DFT results

PBEsol predicts that RuCu2Al3 (P-3m1, #164) has a cell volume per atom of 13.0 A^3/atom.

mBEEF predicts that NaCuC2 (P4/mmm, #123) (-1% uniaxial strain along [100]) has a cell volume per atom of 17.2 A^3/atom.

MACE-MPA-0 (machine-learned potential) predicts that WRh2Cu (I4/mmm, #139) has a cell volume per atom of 14.0 A^3/atom.

MACE-MPA-0 (machine-learned potential) predicts that ZrPtNi4 (F-43m, #216) (at 2.5 GPa) has a cell volume per atom of 13.0 A^3/atom.

LDA gives D022 NbAl3 a cell volume per atom of 15.3 A^3/atom.

PBEsol predicts that SnGe2C5 (R3m) has a cell volume per atom of 11.6 A^3/atom.

PBEsol gives MgZrTiO5 (Cmc2_1, #36) a cell volume per atom of 12.3 A^3/atom.

rVV10 gives TaO2H (R3m, #160) a cell volume per atom of 10.0 A^3/atom.

r2SCAN predicts that V2Au (P-1) has a cell volume per atom of 14.6 A^3/atom.

SevenNet-0 (machine-learned potential) predicts that CaMgGe (P6_3/mmc, #194) has a cell volume per atom of 23.3 A^3/atom.

In experiments on GeO2 (P42/mnm), the volume is 9.26 Å³/atom (diffraction). r2SCAN predicts that GeO2 (Cc) has a cell volume per atom of 16.1 A^3/atom.

optPBE-vdW predicts that La2Ga2TeSe3 (Pm) has a cell volume per atom of 26.7 A^3/atom.

PET-OMat-S (machine-learned potential) predicts that CaGeTe2 (R-3m, #166) has a cell volume per atom of 30.3 A^3/atom.

PBEsol gives Ba3SrHf4O12 (Amm2) (+2.4% biaxial strain in the (001) plane) a cell volume per atom of 14.6 A^3/atom.

GFN1-xTB (tight binding) gives ordered Sn0.375Ge0.25Si0.375 (Cm, #8) a cell volume per atom of 26.3 A^3/atom.

PBEsol predicts that Hf3CO2 (I4/mmm) has a cell volume per atom of 11.8 A^3/atom.